Crystal & Space group & System & expt. & Method & Result \\
\hline
monoclinic Sn$_3$SiGe$_4$ & Cm & under -0.5% of biaxial strain in the (11-20) plane (on the ordered crystal's own axes) & - & PBE & lattice constant a 7.342 Å; lattice constant b 4.297 Å; lattice constant c 14.11 Å \\
Cu2InAlO4 & C2/m & - & - & PBEsol & lattice constant a 11.51 Å; lattice constant b 3.048 Å; lattice constant c 5.411 Å; density 5.888 g/cm³; mean distance to the nearest neighbour 1.884 Å; β of the conventional cell 98.26 ° \\
cubic NiN$_2$O$_6$ & Pa-3 & P$_{N}$, 1 in 8 & - & PBE & lattice constant a 7.590 Å; mean distance from the doped site to its 3 nearest neighbours 1.486 Å; change in volume per atom 3.590 % \\
MnS & Cmc21 & - & - & PBE & lattice constant a 3.902 Å; lattice constant b 6.628 Å; lattice constant c 6.400 Å \\
trigonal TiWC & P3m1 & - & - & PBE & lattice constant a 3.008 Å; lattice constant c 4.833 Å \\
SrYCoO4 & I4mm & Ca substituting for Sr, 1 in 5 & - & PBEsol & lattice constant a 3.688 Å; lattice constant c 11.82 Å; mean distance from the doped site to its 9 nearest neighbours 2.552 Å; change in volume per atom -0.942 % \\
tetragonal red copper oxide (Cu$_2$O) & P4$_2$/nnm & under +1.2% of biaxial strain in the (001) plane & - & PBEsol & lattice constant a 4.276 Å; lattice constant c 4.130 Å \\
rhombohedral Sn$_4$S$_5$Se$_3$ & R3m & Ga$_{Sn}$ (next to 4 S and 2 Se), 25% Ga & - & r2SCAN & lattice constant a 7.231 Å; lattice constant c 18.83 Å; mean distance from the doped site to its 6 nearest neighbours 2.531 Å; change in volume per atom -4.481 % \\
orthorhombic AuCuSn$_2$ & Imm2 & - & - & PBEsol & lattice constant a 4.270 Å; lattice constant b 10.53 Å; lattice constant c 7.287 Å; density 10.10 g/cm³; mean distance to the nearest neighbour 2.642 Å; shortest distance between two atoms 2.472 Å \\
β-moly disilicide & P6$_2$22 & - & a = 4.605 Å (CrSi2 type (C40), high-temperature), density = 6.29 g/cm³ (C40, hexagonal, X-ray) & PBE & lattice constant a 4.618 Å; lattice constant c 6.613 Å; density 6.206 g/cm³; mean distance to the nearest neighbour 2.571 Å; shortest distance between two atoms 2.565 Å \\
trigonal PbAl$_2$ & P-3m1 & - & - & PBE & lattice constant a 3.261 Å; lattice constant c 7.467 Å; density 6.306 g/cm³; mean distance to the nearest neighbour 2.956 Å; mean distance from Pb to its 12 nearest neighbours 3.274 Å \\
trigonal Ge$_3$Si$_5$ & P3m1 & Ga$_{Si}$ (site 3 of 5), 1 in 20 & - & PBEsol & lattice constant a 3.892 Å; lattice constant c 12.90 Å; mean distance from the doped site to its 4 nearest neighbours 2.421 Å; change in volume per atom 0.372 % \\
orthorhombic Pd$_2$SiGe & Pmc2$_1$ & Bi$_{Ge}$, 25% Bi & - & r2SCAN & lattice constant a 3.584 Å; lattice constant b 6.331 Å; lattice constant c 5.761 Å; mean distance from the doped site to its 8 nearest neighbours 2.822 Å; change in volume per atom 5.573 % \\
hexagonal MoWS$_4$ & P-6m2 & Sb$_{Mo}$, under -1% of biaxial strain in the (0001) plane, 1 in 4 & - & PBE+D3(BJ) & lattice constant a 3.119 Å; lattice constant c 12.14 Å; mean distance from the doped site to its 6 nearest neighbours 2.507 Å; change in volume per atom -0.022 % \\
orthorhombic NaLiC$_2$ & Imm2 & - & - & PBE & lattice constant a 4.080 Å; lattice constant b 5.080 Å; lattice constant c 5.990 Å; density 1.443 g/cm³; mean distance to the nearest neighbour 1.822 Å; shortest distance between two atoms 1.262 Å \\
rhombohedral GeSb$_2$Se$_4$ & R3m & S$_{Se}$ (next to 3 Sb), 1 in 16 & - & rev-vdW-DF2 & lattice constant a 4.012 Å; lattice constant c 38.90 Å; mean distance from the doped site to its 3 nearest neighbours 2.681 Å; change in volume per atom -0.567 % \\
YAgGe & P31m & - & - & PBEsol & lattice constant a 7.052 Å; lattice constant c 4.165 Å \\
tetragonal GeSiO$_4$ & P-42$_1$m & Sb$_{Ge}$, 1 in 4 & - & LDA & lattice constant a 4.338 Å; lattice constant c 5.687 Å; mean distance from the doped site to its 6 nearest neighbours 2.036 Å; change in volume per atom 5.743 % \\
WSTe & Cm & - & - & PBE+D3(BJ) & lattice constant a 13.57 Å; lattice constant b 3.335 Å; lattice constant c 10.28 Å; density 8.862 g/cm³; mean distance to the nearest neighbour 2.502 Å; β of the conventional cell 123.9 ° \\
trigonal Ga$_4$Se$_3$S & P3m1 & Si$_{Ga}$ (site 3 of 4), 25% Si & - & PBE+D3(BJ) & lattice constant a 3.777 Å; lattice constant c 15.41 Å; mean distance from the doped site to its 4 nearest neighbours 2.398 Å; change in volume per atom -0.411 % \\
trigonal Ge$_3$C & P3m1 & - & - & PBE & lattice constant a 3.642 Å; lattice constant c 6.184 Å; density 5.376 g/cm³; mean distance to the nearest neighbour 2.151 Å; shortest distance between two atoms 2.027 Å \\
orthorhombic KFeCl$_3$ & Pnma & - & a = 8.715, b = 3.845, c = 14.15 Å (diffraction, on the paper's own axes) & PBEsol & lattice constant a 8.583 Å; lattice constant b 3.661 Å; lattice constant c 14.19 Å; density 2.998 g/cm³; mean distance to the nearest neighbour 2.549 Å; shortest distance between two atoms 2.359 Å \\
trigonal TaNbCo$_4$ & P-3m1 & Zr$_{Ta}$, 25% Zr & - & PBE & lattice constant a 4.784 Å; lattice constant c 7.763 Å; mean distance from the doped site to its 16 nearest neighbours 2.850 Å; change in volume per atom 1.148 % \\
orthorhombic silicon(IV) sulfide & Ibam & Sn$_{Si}$, 1 in 16 & - & r2SCAN+D3(BJ) & lattice constant a 5.517 Å; lattice constant b 9.597 Å; lattice constant c 5.578 Å; mean distance from the doped site to its 4 nearest neighbours 2.383 Å; change in volume per atom 1.423 % \\